Calculated properties

We ran r2SCAN on a Bi2O2Se(101) slab (I4/mmm) (3.7 Å film) and found that its ionization energy is 5.26 eV. Experiment gives Bi2O2Se (I4/mmm) an ionisation energy of 5.1 eV (n-type, valence band level).
When a (110)-oriented slab of BP (about 10 Å thick) is calculated with PBE, the ionization energy is 5.58 eV.
When a monoclinic ZnWO4(001) slab (10.0 Å film) is calculated with PBEsol, the ionization energy is 7.79 eV.
When a CuBiOTe(100) slab (P4/nmm) (8.1 Å film) is calculated with PBE, the ionization energy is 3.85 eV.
When a MgCd2ZnTe4(010) slab (Cm) (4.6 Å film) is calculated with PBE, the ionization energy is 5.54 eV.
When a (001)-oriented slab of TiO2 (about 9 Å thick, with Se for the outermost O) is calculated with HSE06, the ionization energy is 7.33 eV.
We ran r2SCAN on a sheet of Hf2ZrS3Se3 (Cm) (1 layer) and found that its ionization energy is 6.05 eV.
We ran r2SCAN+D3(BJ) on a 2D form of ordered MoSe1.75S0.25 (R3m) (2 layers) (remark: doubtful) and found that its ionization energy is 5.21 eV.
We ran PBEsol on the (001) surface of HfSe2 (P21/c) (6.5 Å film) and found that its ionization energy is 6.03 eV.
When a B1 LiH(001) slab (22.1 Å film) is calculated with rSCAN, the ionization energy is 4.35 eV.
We ran LDA on the (010) surface of YSc2N3 (Immm) (9.3 Å film) and found that its ionization energy is 3.34 eV.
When a 2D form of ordered GaTe0.5Se0.5 (P3m1) (2 layers) is calculated with HSE06@PBE, the ionization energy is 5.29 eV.
We ran PBE on the (001) surface of Sc2AlN3 (Immm) (18.5 Å film) and found that its ionization energy is 3.38 eV.
We ran HSE06@PBE on a zinc-blende CdSe(110) slab (4.3 Å film) and found that its ionization energy is 6.26 eV. As measured, CdSe (phase not stated) has an ionisation energy of 6.62 eV (single crystal, (110) face, 1x1 surface).
We ran HSE06 on a 2D form of MnBi2Te4 (R-3m) (2 layers) and found that its ionization energy is 4.81 eV.
When a 2D form of Hf2ZrS6 (R-3) (2 layers) is calculated with PBE+D3(BJ), the ionization energy is 6.33 eV.
When a Cd2ZnSSe2(100) slab (I-4m2) (10.5 Å film) is calculated with PBE+D3, the ionization energy is 5.65 eV.
We ran r2SCAN+D3(BJ) on a 2D form of Hf3Zr2S9Se (Cm) (1 layer) and found that its ionization energy is 6.53 eV.
When an AlAs(110) slab (8.0 Å film) is calculated with r2SCAN+D3(BJ), the ionization energy is 5.65 eV. Experiment gives AlAs (F-43m) an ionisation energy of 6 eV.
We ran PBEsol on a VSnO4(100) slab (Cmmm) (6.5 Å film) and found that its ionization energy is 6.56 eV.
We ran LDA on a 2D form of ordered CrCl1.5Br1.5 (remark: doubtful) and found that its ionization energy is 6.23 eV.
When a TiSiC2(11-20) slab (P63mc) (8.1 Å film) is calculated with HSE06, the ionization energy is 4.69 eV.
When a B2 KCl(110) slab (Pm-3m) (7.9 Å film) is calculated with r2SCAN, the ionization energy is 5.81 eV. In the lab, KCl (Fm-3m) shows an ionisation energy of 8.6 eV (slow-electron absorption).
When a SiO2(010) slab (Cc) (8.7 Å film) is calculated with PBE+D3, the ionization energy is 6.55 eV. Experimentally, SiO2 (amorphous) has an ionisation energy of 9.4 eV.